First-principles data

tetragonal RaAuSeF [No. 129], (110) in-plane biaxial strain of -1.5% by r²SCAN -> calculated smallest direct gap 0.579 eV
CdI2-type SiS2 [No. 164] by HSE06 -> calculated smallest direct gap 2.868 eV
stannite-type Cu2HgSnTe4, (001) in-plane biaxial strain of +2.25% by HSE06 -> calculated smallest direct gap 0.324 eV, energy relative to the unstrained cell 5.647 meV/atom, mean in-plane stress, positive in tension 1.276 GPa
orthorhombic GaAlN2 [No. 59] by rMGGAC (remark: doubtful: the run may have ended in a false, metastable or unconverged electronic or spin state) -> calculated smallest direct gap 3.999 eV
orthorhombic Mg2CdHgS2Se2 [No. 25] by HSE06 -> calculated smallest direct gap 2.027 eV
Cu2HgSnS4 [I-42m], +1.5% biaxial strain in the (001) plane, other dimensions held by HSE06 -> calculated smallest direct gap 0.735 eV, energy relative to the unstrained cell 4.429 meV/atom, mean in-plane stress, positive in tension 2.149 GPa; vs measured: unstrained Cu2HgSnS4 (I-42m): band gap = 0.83 eV (powder, UV/Vis/NIR diffuse reflectance)
orthorhombic Mg3V2O8 [No. 64], (001) in-plane biaxial strain of +1% by DD-RSH-CAM -> calculated smallest direct gap 6.965 eV; vs measured: unstrained Mg3V2O8 (Cmce): optical gap = 3.85 eV (fundamental absorption boundary, optical absorption)
monoclinic K2CaCl4 [No. 12], (010) in-plane biaxial strain of -1% by HSE06 -> calculated smallest direct gap 6.502 eV
monoclinic Sn5GeAs6 [No. 8] by r2SCAN+rVV10 -> calculated smallest direct gap 0.347 eV
trigonal TiSn3C4 [No. 156] by HSE06 -> calculated smallest direct gap 2.560 eV
trigonal As2O3 [No. 159], at p = 5 GPa by HSE06 -> calculated smallest direct gap 3.722 eV; vs measured: As2O3 (monoclinic, P21/c) at ambient pressure: band gap = 4.0 eV
vacancy-ordered double perovskite Rb2SnCl6 [Fm-3m], +2% uniaxial strain along [001] by HSE06 -> calculated smallest direct gap 3.841 eV; vs measured: unstrained Rb2SnCl6 (Fm-3m): optical gap = 4.42 eV (powder, diffuse reflectance)
ZrRu2Sn [Fm-3m] by HSE06 (remark: doubtful) -> calculated smallest direct gap 0.576 eV
tetragonal Cd3ZnTe4 [No. 115] by LAK -> calculated smallest direct gap 1.426 eV
CsP3 [I4/mcm] by r2SCAN+D3(BJ)-ATM -> calculated smallest direct gap 1.589 eV
rhombohedral Ba2BiSbO6, keeping the Sr2BiSbO6 lattice by HSE06 -> calculated smallest direct gap 4.205 eV
orthorhombic CdHgSTe [No. 25] by r2SCAN0 -> calculated smallest direct gap 1.464 eV
trigonal Ge3Ga3Sb3SeS2 [No. 157], -2% axial strain in the [11-20] direction by r2SCAN+rVV10 -> calculated smallest direct gap 0.452 eV
rhombohedral SrZn2TeO6 [No. 148] by r²SCAN -> calculated smallest direct gap 3.095 eV
tetragonal CaPb2SnTe4 [No. 123] by HSE06 -> calculated smallest direct gap 1.217 eV, hole mass (harmonic mean over directions) 0.148 m_e, shear modulus (Hill average) 26.05 GPa, Young's modulus (Hill average) 64.75 GPa, elastic constant C11 76.63 GPa, elastic constant C12 41.89 GPa
trigonal SrCdS2O8 [No. 164] by r²SCAN -> calculated smallest direct gap 4.868 eV
rhombohedral CdIn2SnO6 [No. 146], +1.5% axial strain in the [1-100] direction by HSE06 -> calculated smallest direct gap 2.572 eV
paraelectric BaAl2O4, [1-100], [0001] shear strain component = +5.4% by HSE06 -> calculated smallest direct gap 5.887 eV; vs measured: unstrained BaAl2O4 (P63): band gap = 5.8 eV (approximate)
orthorhombic Ca2PtO4 [No. 55] by r²SCAN -> calculated smallest direct gap 1.763 eV